DFT results

Crystal	Space group	measured	Theory	Remark	Lattice parameter a [Å]	Unit-cell parameter b [Å]	c [Å]	β [degrees]
NiPS3	C2/m	a = 5.816, b = 10.074, c = 6.621 Å (monoclinic layered, single crystal, 293 K, single-crystal XRD, on the paper's own axes)	HSE06+D3	D3 may have made this false	5.770	9.994	6.476	107.26